r2SCAN gives B20 CoGe [P2<sub>1</sub>3, no. 198] a formation energy of -0.03 eV per atom.
revTPSS predicts that Hf<sub>2</sub>OS [P6<sub>3</sub>/mmc, no. 194] has a formation energy of -1.81 eV per atom.
LDA predicts that Mg3PtPd2 [P4/mmm] (remark: doubtful: it includes the strain energy of another functional's geometry) has a formation energy of -0.76 eV per atom.
HSE06 gives Zr3BN [R-3] a formation energy of -0.95 eV per atom.
vdW-DF-cx gives CaMg<sub>3</sub>H<sub>4</sub>As<sub>4</sub> [P2, no. 3] a formation energy of -0.39 eV per atom.
r2SCAN predicts that CdHgZnSe3 [Cc] has a formation energy of -0.61 eV per atom.
optPBE-vdW gives HfTiZr<sub>2</sub>S<sub>6</sub>Se<sub>2</sub> [Cm, no. 8] a formation energy of -1.58 eV per atom.
AM05 gives Ge<sub>3</sub>Si<sub>4</sub>C<sub>7</sub> [R3m, no. 160] (remark: doubtful: it includes the strain energy of another functional's geometry) a formation energy of 0.03 eV per atom.
r2SCAN+SOC gives Hf4CuZn [P4/mmm] a formation energy of -0.18 eV per atom.
N12 predicts that TiWCrC3 [P3m1] has a formation energy of -0.24 eV per atom.
r2SCAN predicts that Y3HfN4 [Cmmm] has a formation energy of -1.98 eV per atom.
PET-MAD-S 1.6 (machine-learned potential) gives Cd<sub>2</sub>Zn<sub>2</sub>SSe<sub>3</sub> [Amm2, no. 38] a formation energy of -0.83 eV per atom.
TPSS gives WCu2 [I4/mmm] (remark: doubtful: it includes the strain energy of another functional's geometry) a formation energy of 0.27 eV per atom.
r2SCAN+SOC predicts that Ba<sub>2</sub>Ca<sub>2</sub>GaSn [P-1, no. 2] (remark: doubtful: it includes the strain energy of another functional's geometry) has a formation energy of -0.43 eV per atom.
In the lab, ScB2 (P6/mmm) shows a formation enthalpy of -307 kJ/mol (298 K, solute-solvent drop calorimetry). PET-MAD-S 1.6 (machine-learned potential) predicts that AlB2-type ScB<sub>2</sub> has a formation energy of -0.93 eV per atom.
PBEsol predicts that Sc2InYN4 [Cmmm] has a formation energy of -1.41 eV per atom.
r2SCAN gives SnSi<sub>4</sub>C<sub>2</sub>Ge<sub>3</sub> [Imm2, no. 44] a formation energy of 0.28 eV per atom.
rMS-RPBEl gives TiCuAl6 [P4/mmm] a formation energy of -0.18 eV per atom.
vdW-DF-cx gives BiSeBr [P6<sub>3</sub>mc, no. 186] a formation energy of -0.73 eV per atom.
r2SCAN predicts that GaB2As2Sb [Imm2] has a formation energy of 0.09 eV per atom.
PBEsol predicts that Y<sub>4</sub>RuCo [I422, no. 97] has a formation energy of -0.18 eV per atom.
LAK gives Mo<sub>2</sub>Ge [P-31m, no. 162] (remark: doubtful: it includes the strain energy of another functional's geometry) a formation energy of 0.42 eV per atom.
PET-OMat-S (machine-learned potential) predicts that AuIrTe<sub>2</sub> [R-3m, no. 166] has a formation energy of -0.18 eV per atom.
r2SCAN+rVV10 gives SnGeSSe [R3m] (remark: doubtful: it includes the strain energy of another functional's geometry) a formation energy of -0.32 eV per atom.